Simulation summary

r2SCAN+D4 predicts that the (010) facet of In3Al2P5 (Cm, no. 8) (4.0 Å film) has an electron affinity (EA) of 3.58 eV.
DFT (PBEsol) gives PtI3 (P321) a mean density of states in a window of roughly ±0.4 eV centred on EF of 0.749 states/eV per atom.
DFT (PBEsol) gives In3Al3N4As2 (Cm) a mean density of states in a window of roughly ±0.4 eV centred on EF of 0.116 states/eV per atom.
DFT (r2SCAN) gives Pd8AuSn6 (R-3, no. 148) a mean density of states in a window of roughly ±0.4 eV centred on EF of 0.358 states/eV per atom.
r2SCAN+D3(BJ) gives a two-dimensional (2D) nanosheet of rhombohedral Bi2Te3 (3 layers) a theoretical bandgap of 0.81 eV. When Bi2Te3 (rhombohedral tetradymite, R-3m) is measured, the band gap is 0.14 eV (film, 10 layers, 300 K, ARPES).
rVV10 predicts that Se substituting for Te (next to 1 Pt and 2 Sn) in SnPtS2Te2 (Pm) (12.5% Se) (remark: doubtful: it relaxed to a cell whose proportions differ from the given one's by over 8%) has a mean density of states in a window of roughly ±0.4 eV centred on EF of 0.254 states/eV per atom.
DFT (PBEsol) gives Zn(Fe) in Ta2VFe (P4/mmm, no. 123) (1 in 8) a mean density of states in a window of roughly ±0.4 eV centred on EF of 0.852 states/eV per atom, a spin polarization P close to the Fermi level of 4.82 % and a highest spin moment of any atom of 0.458 Bohr magnetons.
hybrid DFT (HSE06) gives Ag2GeSSe2 (Cmc2_1, no. 36) an average volume per atom of 24.8 Å^3/atom.
PBEsol+D3 gives Cd2Zn5HgS2Te6 (Amm2, no. 38) (remark: doubtful: it includes the strain energy of another functional's geometry) a formation enthalpy of -0.31 eV per atom.
HSE06+D3 predicts that a two-dimensional (2D) nanosheet of Sn3O4 (P2_1/c, no. 14) (1 layer) has an E_vac − E_VBM of 5.84 eV.
hybrid DFT (HSE06) predicts that Co(Ru) in Nb6RuAu (Pm-3, no. 200) (1 in 4) has a mean density of states in a window of roughly ±0.4 eV centred on EF of 0.639 states/eV per atom.
DFT (PBEsol) gives Co3Ni3In2 (Fmmm, no. 69) a mean Co–neighbor distance (12 nearest neighbors) of 2.609 Å.
hybrid DFT (HSE06) gives a slab model of the (110) surface of Sc5NiAg4 (about 9 Å thick (on the ordered crystal's own axes), with Au for the outermost Ag) a vacuum work function of 3.42 eV.
DFT (r2SCAN) gives neutral Se(Cl) in Ni3Se4O10Cl2 (C2/m, no. 12) (38-atom cell) (remark: not the ground state) a total spin magnetic moment of the cell of 11 Bohr magnetons and a highest spin moment of any atom of 1.677 Bohr magnetons.
DFT (r2SCAN) gives the (010) surface of HfNiGe (Pnma) (7.7 Å film) a mean density of states in a window of roughly ±0.2 eV centred on EF of 0.739 states/eV per atom.
DFT (PBEsol) predicts that a neutral Cu-on-S antisite (next to 4 Sc) in Sc5CuS8 (F-43m) (28-atom cell) has a theoretical largest eigenvalue gap in the neighborhood of the Fermi level of 0.979 eV and a theoretical E_gap (HOMO-LUMO) of 0.000 eV.